Compound  Space group  Theory  Volume [Å³ per atom]  expt.
Al2Ag4TiSc  P4/mmm  r2SCAN+rVV10  16.8  -
Na2RuZnC6N6  Fm-3m  r2SCAN meta-GGA  18.5  -
FeB (iron monoboride)  P-6m2  MS-PBEl  8.0  FeB (Pnma): volume 8.23 Å³/atom (300 K, diffraction)
Zn2NbTi  P4/mmm  DFT (PBEsol)  15.1  -